r2SCAN gives monoclinic IrMo2WO8 (P2/m) a cell volume per atom of 11.1 Å³/atom.

r2SCAN predicts that cubic Zr2Lu2S7 (Fd-3m) has a conduction-band effective mass of 0.36 m_e.

r2SCAN gives tetragonal Au7Cr (P4/mmm) a magnetic moment of 0.56 Bohr magnetons per atom.

Measurements on Cu3PSe4 (Pmn21) find an optical gap of 1.4 eV (at room temperature, by diffuse reflectance, on a powder). r2SCAN predicts that enargite-type Cu3PSe4 has a calculated E_g of 0.34 eV.